{"compound": "CrO2Pd", "space_group": "C2/m", "system": "+1.5% uniaxial strain parallel to [010]", "method": "HSE03", "calculated band gap [eV]": 0.0, "lab value": "unstrained CrO2Pd (delafossite, paramagnetic, R-3m): band gap = 0 eV (metallic, no gap)"}
{"compound": "ordered CoSi0.5Ge0.5", "space_group": "P4/mmm", "method": "PBEsol", "volume [Å³ per atom]": 11}
{"compound": "t-HfO2", "system": "-1% uniaxial strain parallel to [001]", "method": "PBEsol", "volume [Å³ per atom]": 11, "lab value": "unstrained HfO2 (P21/c): volume = 11.53 Å³/atom (diffraction)"}
{"compound": "Au3Ir3Mn2", "space_group": "P-4m2", "method": "PBEsol", "formation energy [eV per atom]": 0.1}
{"compound": "Li2MnO8V3", "space_group": "R3m", "system": "under a pressure of 2 GPa, starting symmetry R3m", "method": "AM05+U", "net magnetic moment [μB per atom]": 0.6}
{"compound": "O2Zr", "space_group": "P42/nmc", "system": "-3.6% (110) biaxial strain, out-of-plane dimension fixed", "method": "PBE", "lowest optical phonon at the zone centre (negative if imaginary) [cm⁻¹]": 140.2, "mean electronic relative permittivity": 5.578, "long-wavelength refractive index (mean over directions)": 2.362, "lab value": "O2Zr (tetragonal, P42/nmc): refractive index = 2.05 (film, visible region, approximate); unstrained O2Zr (tetragonal, P42/nmc): electronic permittivity = 4.9 (orientation average)"}
{"compound": "Bi2GeTe4", "space_group": "R-3m", "method": "r2SCAN+rVV10", "remark": "without LO-TO splitting", "highest zone-center phonon frequency [cm⁻¹]": 154, "lab value": "highest zone-centre phonon = 152 cm⁻¹ (single crystal, 300 K, Raman scattering)"}
{"compound": "HgZnSTe", "space_group": "P3m1", "system": "+1.5% biaxial strain in the (0001) plane", "method": "r²SCAN", "strain normal to the (0001) plane [%]": -1.000}
{"compound": "FeLaO6Sb2", "space_group": "R3", "method": "PET-OMat-S (machine-learned potential)", "remark": "doubtful: it relaxed to a cell whose proportions differ from the given one's by over 8%; without LO-TO splitting", "highest zone-center phonon frequency [cm⁻¹]": 689}
{"compound": "Ba3In2O3Se3", "space_group": "Imm2", "method": "r²SCAN", "volume [Å³ per atom]": 25}
{"compound": "AgLiS2", "space_group": "Pnnm", "system": "+1.5% uniaxial strain parallel to [001]", "method": "r²SCAN", "calculated smallest direct gap [eV]": 0.919}
{"compound": "wolframite-type MgO4W", "system": "(010) biaxial strain, ε = -1%", "method": "r²SCAN", "remark": "doubtful", "hole mass (harmonic mean over directions) [m_e]": 3.575}
{"compound": "3C-AlN", "method": "PBE", "volume [Å³ per atom]": 11, "lab value": "AlN (P63mc): volume = 10.43 Å³/atom (diffraction)"}
{"compound": "CdMnTe2", "space_group": "P4/mmm", "method": "LDA", "remark": "not the ground state", "net magnetic moment [μB per atom]": 1.2}
{"compound": "SnWO5", "space_group": "Pmn21", "method": "r²SCAN", "calculated band gap [eV]": 1.1}
{"compound": "epsilon-FeSi", "space_group": "P213", "system": "at 2 GPa", "method": "LDA", "remark": "without LO-TO splitting", "highest zone-center phonon frequency [cm⁻¹]": 495, "lab value": "FeSi (cubic, P213) at ambient pressure: highest zone-centre phonon = 466 cm⁻¹ (single crystal, 20 K, infrared reflectivity with Kramers-Kronig analysis)"}